Computed values

CdZnSe2 (cadmium zinc selenide) (space group Pmc21, #26) by DFT-r2SCAN => calculated band gap E_g 1.4 eV; vs experimental value: CdZnSe2 (alloy, F-43m): band gap 2.1 eV (experimental value quoted from Adachi's 2009 compilation)
Ba1 F1 Se2 Y1 (space group P4/mmm, #123), -3% isotropic strain within the (001) plane by DFT-PBEsol => cell volume per atom 25 Å^3/atom
CaTiO3 (calcium titanium oxide) (space group R-3, #148) by TM => cell volume per atom 12 Å^3/atom; vs experimental value: CaTiO3 (Pnma): volume 11.17 Å³/atom (diffraction)
GaAlB2As4 (space group Amm2) by PET-OMAD-S (machine-learned potential) => cell volume per atom 18 Å^3/atom